* Rh2O3(II)-type diindium trioxide: r²SCAN lattice parameter a 7.991 Å, lattice constant b 5.527 Å, unit cell dimension c 5.621 Å, density 7.427 g/cm3, average nearest-neighbor distance 2.146 Å, minimum interatomic distance 2.139 Å [lab value: a = 7.929, b = 5.482, c = 5.59 Å (powder, on the paper's own axes); In2O3 (phase not stated): density 7.179 g/cm³ (cubic)]
* Mo2Si5C7 in R3m, Si-site P (site 4 of 5), doped with 5% phosphorus: HISS near-Fermi-level density of states (DOS, window half-width ≈ 0.4 eV) 0.171 states/eV per atom
* AlPtLa2 in R3m, (11-20) facet, 11.3 Å thick film: r2SCAN+rVV10 near-Fermi-level density of states (DOS, window half-width ≈ 0.2 eV) 0.903 states/eV per atom
* Pb7S6Se in R-3, neutral Se-on-S antisite, 28-atom simulation cell: HSE mean outward NN displacement Δr around the defect 0.052 Å, largest displacement of a host atom 0.091 Å
* IrAu2Zn5 in I4/mmm: MACE-MPA-0 (machine-learned potential) formation energy per atom -0.20 eV per atom
* MoNb2Ta5C8 in Pm: HSE computed E_gap 0.00 eV
* ordered ZnSn0.5Si0.5N2 in Pmn21, (110) facet, 8.4 Å thick film: GGA-PBEsol computed smallest direct gap 0.742 eV
* TiAl3N4 in I4/mmm: MN15-L near-Fermi-level density of states (DOS, window half-width ≈ 0.4 eV) 0.240 states/eV per atom